Simulation summary

1. orthorhombic intermetallic PdSn$_{3}$ in #64, (001) plane strained biaxially by +1%: PBEsol volume per atom 22.6 Å³/atom; vs experimental value: unstrained PdSn3 (Cmce): volume 22.60 Å³/atom (diffraction)
2. Sr2Ni4Mg3Zn3 in Cmmm: PET-OMat-S (machine-learned potential) volume per atom 18.6 Å³/atom